Calculated properties

When a (110) slab of CdTe (4.7 Å film) is calculated with PBE, the conduction band minimum below the vacuum level is 3.48 eV. Measurements on CdTe (F-43m) find an electron affinity of 4.28 eV.

We ran LDA on Cu2STe (P4mm) and found that its volume is 17.9 Å3/atom.

When the (100) surface of β-Sn (I41/amd) (14.8 Å film) is calculated with PBE, the electron work function is 4.11 eV. Experiment gives the (100) surface of Sn (I41/amd) a work function of 4.4 eV ((100) face).

We ran PBEsol on neutral V_Si (site 4 of 10) in GeSi₅ (Cm, no. 8) (36-atom cell, Ge-rich) and found that its defect formation energy is 3.34 eV.

When neutral Mo_Zr in Mo₂Zr Laves phase (24-atom cell, Mo-rich) is calculated with r2SCAN, the defect formation energy is 1.28 eV.

When Pt₆CaSrO₈ (Pm3̄, no. 200) is calculated with r2SCAN (remark: doubtful: it includes the strain energy of another functional's geometry), the enthalpy of formation is -1.25 eV atom⁻¹.

We ran PBE on a neutral Hf-on-W antisite (site 3 of 3) in HfW3Al2C2 (P3m1) (32-atom cell) and found that its DOS within ~0.4 eV of EF is 0.428 states/eV per atom.

When a (112̄0) slab of SnSi₂ (P3m1, no. 156) (8.3 Å film, hydrogen-capped) is calculated with r2SCAN+rVV10, the conduction band minimum below the vacuum level is 3.39 eV.

When a 2D sheet of WSTe (Cm, no. 8) (2 layers) is calculated with optB88-vdW (remark: doubtful), the IP is 4.36 eV.

When a sheet of Bi2Sb2Se3S3 is calculated with MACE-MPA-0 (machine-learned potential), the mixing energy relative to isostructural BiSbS₃ and BiSbSe₃ sheets is 8.563 meV/atom.

We ran MS2 on a (111) film of Au (about 7 Å thick, with Fe for the outermost Au) and found that its total magnetic moment per atom is 2.19 Bohr magnetons per atom.

We ran PBE on TaNb (Pm-3m) and found that its DOS within ~0.4 eV of EF is 1.376 states/eV per atom and its mixing enthalpy (reference states: Ta and Nb, both in space group Im3̄m) is -1.454 meV/atom.

We ran PBEsol on a film with its surfaces parallel to the (100) planes of SnSb (about 15 Å thick, with Si for the outermost Sn) and found that its electron work function is 4.48 eV.

When a (111) slab of cubic SrF₂ (16.6 Å film) is calculated with r2SCAN, the conduction band minimum below the vacuum level is 0.83 eV.

We ran PBEsol on a (001) slab of PdK₂F₄ (I4/mmm, no. 139) (6.4 Å film) and found that its electron work function is 2.90 eV.

We ran PBE on the (001) surface of Ni (Fm-3m) (5.2 Å film) (remark: doubtful: it includes the strain energy of another functional's geometry) and found that its surface energy σ is 2.22 J/m^2. Measurements on Ni (Fm-3m) find a mean surface energy of 2.28 J/m² (solid-vapor surface).

When a (110) slab of thortveitite-type In₂Ge₂O₇ (C2/m, no. 12) (10.5 Å film) is calculated with vdW-DF2, the conduction band minimum below the vacuum level is 6.14 eV.

When a 2D sheet of TiZrSe₃Te (Pm, no. 6) (3 layers) is calculated with PBE+D3(BJ), the cleaving energy is 0.53 J/m^2.

We ran rSCAN on Pt2GeSi (P21/m) and found that its DOS within ~0.2 eV of EF is 0.247 states/eV per atom.

We ran PBE0@PBE on a (112̄0) slab of BiNaTe₂ (R3m, no. 160) (5.2 Å film) and found that its computed direct gap Eg,dir is 2.324 eV.

When a (010) slab of TiZnO₃ (Pna2₁, no. 33) (10.2 Å film) is calculated with r2SCAN, the conduction band minimum below the vacuum level is 3.93 eV.

When a (110) slab of Pd (7.0 Å film) is calculated with CHGNet 0.3.0 (machine-learned potential), the surface energy σ is 1.22 J/m^2. In the lab, Pd (fcc, Fm-3m) shows a mean surface energy of 2.1 J/m².

When Ba2LaNbO6 (C2/m) is calculated with PBE, the cell parameter a is 10.60 Å, the length of lattice vector b is 6.136 Å, the cell parameter along the c axis is 6.203 Å, the density ρ is 6.062 g/cm3, the mean nearest-neighbor separation is 2.197 Å and the angle β between the conventional lattice vectors a and c is 125.1 °.

We ran PBEsol on a (010) slab of alpha-SnS (8.1 Å film) and found that its conduction band minimum below the vacuum level is 4.11 eV. Experimentally, SnS (Pnma) has an electron affinity of 3.65 eV (single crystal, 300 K, XPS and IPES).